{"compound": "wurtzite carborundum", "system": "starting prototype: wurtzite", "method": "hybrid DFT (HSE06)", "remark": "doubtful: it includes the strain energy of another functional's geometry", "total-energy difference E − E_P63mc [meV/atom]": 2.51}
{"compound": "Fe5Ga", "space_group": "P4/mmm, no. 123", "method": "DFT-PBEsol", "density of electronic states g(E) within roughly 0.2 eV on either side of the Fermi level [states/eV per atom]": 1.164, "spin polarization near the Fermi level [%]": -9.99, "max. atomic spin moment ms [μ_B]": 2.233, "spin-orbit-induced magnetic anisotropy energy (positive for an easy axis) [meV/atom]": -0.020, "magneto-crystalline anisotropy energy (MAE) per volume (positive values favour an easy axis) [MJ/m³]": -0.280, "orbital magnetic moment of the most magnetic element [μ_B]": 0.050}
{"compound": "Fe3GaAl2", "space_group": "P4/mmm, no. 123", "method": "DFT-PBEsol", "atomic volume [Å³ per atom]": 12}
{"compound": "Li2MoF6", "space_group": "P312", "system": "-0.5% biaxial strain in the (0001) plane", "measured": "unstrained Li2MoF6 (P42/mnm): volume 11.21 Å³/atom (diffraction)", "method": "WC", "atomic volume [Å³ per atom]": 11}
{"compound": "Pd7Al", "space_group": "Fm-3m, no. 225", "method": "r²SCAN+D3(BJ)", "density of electronic states g(E) within roughly 0.2 eV on either side of the Fermi level [states/eV per atom]": 1.243}
{"compound": "TlGaF6", "space_group": "R-3, no. 148", "system": "under biaxial strain of +3% in the (0001) plane, other dimensions fixed", "method": "optB88-vdW", "CBM effective mass [m₀]": 0.59}
{"compound": "MgAg2GeSe4", "space_group": "Ama2", "method": "DFT (r2SCAN)", "atomic volume [Å³ per atom]": 26}
{"compound": "K4Na2SbBi", "space_group": "P-6m2, no. 187", "system": "-2.4% [1-100] uniaxial strain", "method": "PBE0", "theoretical minimum direct energy gap [eV]": 1.191}